DFT (LDA) gives the (1 0 0) polar orthorhombic ZrO2 surface (5.3 Å thick) (remark: doubtful: it includes the strain energy of another functional's geometry) a surface energy σ of 1.58 J/m^2. Experiment gives ZrO2 (monoclinic, P21/c) a mean surface energy of 1.9 J/m² (surface enthalpy, derived from calorimetric data).

DFT (PBEsol) gives WSSe (R3m) a m_e* of 0.47 m₀.

DFT (PBEsol) predicts that Li4CaPbTa4O14 (Cmmm) has a volume per atom of 11.8 Å³/atom.

PET-MAD-S 1.6+D3(BJ) (machine-learned potential) gives Bi4Sb2Te9 (C2/m) a lowest zone-center optical phonon frequency (negative if imaginary) of 34.22 cm-1.

DFT (PBE) predicts that the (1 0 0) MnFeGaBi surface (Pmn2_1) (8.2 Å thick) has an electronic DOS in a window of about ±0.2 eV centered on the Fermi energy of 0.651 states/eV per atom, a spin polarization P close to the Fermi level of -12.07 % and a maximum spin magnetic moment on a single atom of 3.290 μB.

DFT (PBEsol) predicts that the (1 1 0) Heusler TiRu2Al surface (6.4 Å thick) has an electronic DOS in a window of about ±0.2 eV centered on the Fermi energy of 0.663 states/eV per atom.

r2SCAN+D3(BJ) gives a nanosheet of BiSbTe3 (P2_1/m) (1 ML) a CBM depth below vacuum of 4.14 eV.

PET-OMat-S (machine-learned potential) predicts that the (1 0 0) Rh2O3(II)-type In2O3 surface (11.9 Å thick) has a surface energy σ of 1.00 J/m^2.

WC predicts that a neutral Ti interstitial in HfTi3O8 (C222) (36-atom cell) has a theoretical largest energy gap near the Fermi level of 2.401 eV and a theoretical energy separation between the highest filled and lowest empty states of 0.000 eV.

optB88-vdW predicts that a neutral missing Si atom (VSi) in TiTaSi2 (P-6m2) (36-atom supercell) has an electronic DOS in a window of about ±0.4 eV centered on the Fermi energy of 0.585 states/eV per atom.

DFT (PBEsol) gives the (10-10) surface of delta-AuSn (P63/mmc) (3.8 Å film) a mean nearest-neighbour distance of 2.747 Å, a slab thickness between the outermost nuclei of 1.928 Å and a shortest nearest-neighbor distance of 2.747 Å.

DFT (r2SCAN) gives Ta2WCo9 (R3m) (remark: doubtful: it includes the strain energy of another functional's geometry) an enthalpy of formation of -0.01 eV per atom.

DFT (LDA) gives the (11-20) Ga2NP surface (P3m1) (5.3 Å thick) an ionisation energy of 5.63 eV.

PBE+D3(BJ) gives CdTeMoO6 (P-42_1m) a cell parameter a of 5.297 Å, a c of 9.078 Å, a crystallographic density D_x of 5.631 g/cm3, a mean nearest-neighbour distance of 1.877 Å and an average spacing between adjacent layers of 9.078 Å. As measured, CdTeMoO6 (P-421m) has a = 5.286 Å (tetragonal) and a density of 5.682 g/cm³ (tetragonal, calculated from X-ray cell).

DFT (PBEsol) gives the (11-20) InGaSb2 surface (P3m1) (8.9 Å thick) an ionisation energy of 4.80 eV.

SevenNet-l3i5 (machine-learned potential) gives a substitutional vanadium impurity at the W site (site 2 of 2) in W2Mo2SSe7 (P3m1) (site fraction 1/6) (remark: doubtful: it includes the strain energy of another functional's geometry) a ΔE_sub of -0.52 eV.

DFT (PBEsol) predicts that the (110) surface of galena (PbS) (Fm-3m) (4.2 Å film) has an ionisation energy of 4.71 eV. Experimentally, PbS (Fm-3m) has an ionisation energy of 5 eV (photoemission threshold).

DFT (r2SCAN) predicts that open-framework Si (Si24) (Cmcm) has a cell parameter a of 3.829 Å, a lattice parameter b of 10.71 Å and a c of 12.67 Å. Experimentally, it has a = 3.818, b = 10.692, c = 12.637 Å (powder X-ray diffraction, on the paper's own axes).

PBE+D3(BJ) predicts that a neutral missing Sb atom (VSb) (site 3 of 5) in BiSb5S4Te5 (P1) (30-atom supercell, referenced to the pure elements) has a ΔE_f of 1.74 eV.

rev-vdW-DF2 predicts that HfO2 (P4_2/nmc) has a theoretical E_g (direct) of 4.589 eV. In the lab, HfO2 (monoclinic, P21/c) shows a smallest direct gap of 5.61 eV (powder, 300 K, diffuse reflectance).

DFT (r2SCAN) predicts that a neutral missing N atom (VN) (site 1 of 4) in Hf8N5 (P-4m2) (26-atom supercell) has an electronic DOS in a window of about ±0.4 eV centered on the Fermi energy of 0.492 states/eV per atom.

r2SCAN+D3(BJ) predicts that Zn3SiSe (P3m1) has an electronic DOS in a window of about ±0.2 eV centered on the Fermi energy of 0.148 states/eV per atom.

DFT (r2SCAN) predicts that a substitutional Ag impurity at the K site (AgK) in KSbO3 (R-3) (site fraction 1/8) has a cell parameter a of 5.394 Å, a c of 18.41 Å, an average bond length at the dopant site (6 nearest neighbors) of 2.771 Å and a relative change in mean atomic volume of 0.444 %.

DFT (PBE) gives La substituting for Sr in SrCaTi2O6 (I-42m) (1 in 4) a cell parameter a of 5.482 Å, a c of 7.885 Å, an average bond length at the dopant site (12 nearest neighbors) of 2.730 Å and a relative change in mean atomic volume of 0.331 %.

DFT (LDA) gives a neutral missing Se atom (VSe) (next to 3 Ti) in TiSnSe4 (P-3m1) (24-atom supercell, referenced to the pure elements) a ΔE_f of 2.45 eV.

r2SCAN+D3(BJ) gives a nanosheet of ZnI2 (P4_2/nmc) (1 ML) an energy of cleavage of 0.20 J/m^2.

DFT (PBEsol) gives the (110) surface of Sc3Ga2N5 (I4/mmm) (4.4 Å film) a mean nearest-neighbour distance of 2.093 Å, a slab thickness between the outermost nuclei of 2.201 Å and a shortest nearest-neighbor distance of 2.021 Å.

DFT (LDA) predicts that Al substituting for Si in α-quartz SiO2 (P3121) (1 in 9) has a net magnetic moment of the simulation cell (spin only) of 1 μB and a maximum spin magnetic moment on a single atom of 0.112 μB.

optB88-vdW gives a neutral missing Se atom (VSe) (6-fold site) in laitakarite (Bi4Se3) (R-3m) (biaxially strained by +0.8% in the (0001) plane, cell of 28 atoms) a theoretical energy separation between the highest filled and lowest empty states of 0.028 eV.

DFT (r2SCAN) predicts that the (0001) surface of WSn2 (P6222) (7.5 Å film) has a work function Φ of 4.24 eV.

DFT (PBE) predicts that a neutral missing As atom (VAs) (site 3 of 4) in GaAl4PAs4 (R3m) (40-atom supercell) has an average nearest-neighbor outward relaxation at the defect site of -0.220 Å and a greatest distance moved by any host atom of 0.455 Å.

rVV10 predicts that a substitutional Y impurity at the Sr site (YSr) in CaC2-type SrC2 (site fraction 1/8) (remark: doubtful: the moment doesn't fit the electron count, so bands are partly filled on this k-mesh) has a net magnetic moment of the simulation cell (spin only) of 0.552 μB and a maximum spin magnetic moment on a single atom of 0.039 μB.